hexagonal Zr7Ti2O9 (space group #189) | r2SCAN+U | V/N 12.4 Å3/atom
Sc3ZnC (space group Pm-3m) | r²SCAN | V/N 18.2 Å3/atom
monoclinic Ag2Zn2ThSiO4(AsO4)2 (space group #15) | r²SCAN | V/N 12.7 Å3/atom
Sr3Cd2O5 (space group R-3m) | r²SCAN | V/N 15.3 Å3/atom
rhombohedral IrAlSi6 (space group #148) | r²SCAN | V/N 16.8 Å3/atom
tetragonal ScAg7As (space group #129) | r²SCAN | V/N 17.9 Å3/atom
orthorhombic K5O (space group #63) | r²SCAN | V/N 51.2 Å3/atom
orthorhombic PbIn2O4 (space group #62) | r²SCAN | V/N 13.6 Å3/atom
Te7S2 (space group C2) | r2SCAN+rVV10 | V/N 32.5 Å3/atom
Ga2Sn (space group I41/amd) | r²SCAN | V/N 21.5 Å3/atom
Sn2S3 (space group R-3m) | vdW-DF-cx | V/N 22.7 Å3/atom [experimental value: Sn2S3 (Pnma): volume 23.34 Å³/atom (diffraction)]
tetragonal TiNb2Sb (space group #131) | r2SCAN+rVV10 | V/N 18.0 Å3/atom
MgZnTe3 (space group Pnma) | r2SCAN+rVV10 | V/N 28.7 Å3/atom
Mn7Fe2S8 (space group R-3m) | r²SCAN | V/N 19.1 Å3/atom
orthorhombic Ir2GeTe (space group #26) | r2SCAN+rVV10 | V/N 17.6 Å3/atom
tetragonal Ba2ZrON2 (space group #129) | B3LYP | V/N 20.1 Å3/atom
cubic HfTiOs2 (space group #225) | r²SCAN | V/N 15.9 Å3/atom
orthorhombic Rb2BeSnTe4 (space group #70) | r2SCAN+rVV10 | V/N 38.4 Å3/atom
Ta2BN (space group Cmcm) | r²SCAN | V/N 10.9 Å3/atom
rhombohedral AlB (space group #166) | r²SCAN | V/N 10.5 Å3/atom
rhombohedral Sb3Te (space group #166) | r²SCAN | V/N 30.3 Å3/atom
Cd2SnGeO6 (space group R3) | HSE | V/N 12.1 Å3/atom
xenotime-type LuPO4 | r²SCAN | V/N 11.5 Å3/atom [experimental value: volume 11.45 Å³/atom (diffraction)]
HfSnO3 (space group R-3) | r²SCAN | V/N 18.0 Å3/atom
cubic MnCoRuSb (space group #216) | r²SCAN | V/N 14.3 Å3/atom
KNbSe2 (space group Cm) | r2SCAN+rVV10 | V/N 23.6 Å3/atom [experimental value: KNbSe2 (P63/mmc): volume 22.34 Å³/atom (diffraction)]
Nb2VO4 (space group P1) | r2SCAN+U | V/N 12.8 Å3/atom
Li2AlC (space group R3m), no spin | r²SCAN | V/N 16.0 Å3/atom
orthorhombic Cs2HfO3 (space group #64) | r²SCAN | V/N 24.6 Å3/atom
ReSi2 (space group P6222), no spin | r²SCAN | V/N 13.1 Å3/atom [experimental value: ReSi2 (I4/mmm): volume 12.58 Å³/atom (diffraction)]
cubic FeRh3Ga4 (space group #229) | GGA-PBEsol | V/N 13.0 Å3/atom
rhombohedral Be2PF (space group #166) | r2SCAN+rVV10 | V/N 12.9 Å3/atom